Computed values

Crystal, Space group, Case, Theory, Remark, Calculated bandgap energy [eV], measured
V3Nb3Pt2, R32, on the lattice of Ta3Nb3Pt2, HSE06, -, 0.00, -
PbP2O6, C2/m, -, LDA+U, -, 3.97, -
triclinic NaAgHgSiSeTe₃, P1, -, HSEsol, -, 1.05, -
rhombohedral Be₂Cd₃STe₄, R3m, -, PBEsol, -, 0.56, -
orthorhombic CsRbLi₄BiSb, Pmm2, -, r2SCAN, -, 0.88, -
tetragonal CsCdBi, P4/nmm, +5.4% shear strain between [100] and [001], HSE06, -, 0.00, -
Mg2Hg4SeS5, Cm, -, GW (G0W0@r2SCAN), -, 1.59, -
tetragonal Cs₃RbTe₂, P-4m2, -, LDA, -, 1.66, -
hexagonal beryllium (Be), P6₃/mmc, +1.8% shear strain between [0001] and [11-20], MN12-SX, -, 0.00, "unstrained Be (P63/mmc): band gap 0 eV (a metal, no gap)"
cubic iron monosilicide (FeSi), Pm-3m, at 3 GPa, HSE06, -, 0.00, "FeSi (cubic): band gap 0.06 eV (approximate, at or below 100 K; gap disappears on warming)"
La2ZnSi, Amm2, on the lattice of La2AlSi, HSE12, -, 0.00, -
tetragonal Rb₂MgH₄, I4/mmm, -, r2SCAN-L, -, 3.70, -
cubic Sr₃GeO₅, P-43m, at 10 GPa, TPSSh, -, 3.67, -
orthorhombic tungsten dioxydichloride (WO₂Cl₂), Cmcm, -, HSE06, -, 3.54, WO2Cl2 (Cc): band gap 2.8 eV (UV-vis diffuse reflectance)
tetragonal HfIr₂Ga, I4/mmm, "-2.4% biaxial strain in the (001) plane, other dimensions held", HSE03+SOC, -, 0.00, -
tetragonal Cd₃ZnTe₄, P-4m2, -, GW (G0W0@PBEsol), -, 1.42, -
trigonal HfSn₂S₆, P-31m, -, HSE03+SOC, -, 1.33, -
tetragonal BeCu₂Cl₄, I-42m, at 16 GPa, PBEsol+D3(BJ), -, 2.84, -
triclinic As₂OSeS, P1, -, AM05, "doubtful: the cells may differ in a second way, such as a distortion that only some of them made, so their differences needn't come from the stated change", 1.17, -
orthorhombic Au₄CuAl, Cmmm, -, SCAN+rVV10, -, 0.00, -
BN, F-43m, +2.4% uniaxial strain along [111], DD-RSH-CAM, -, 6.61, "unstrained BN (zincblende, F-43m): band gap 6.4 eV (300 K)"
rhombohedral aluminium carbide, R-3m, -1.5% uniaxial strain along [1-100], PBEsol, -, 1.06, unstrained Al4C3 (R-3m): band gap 3.0 eV (approximate value)
cadmium germanium diphosphide chalcopyrite, -, -1% biaxial strain in the (001) plane, HSE06, -, 1.76, "unstrained CdGeP2 (chalcopyrite, I-42d): band gap 1.8 eV (298 K)"
tetragonal Y₃Pt₂Ga, P4/mmm, -, HSE06, -, 0.00, -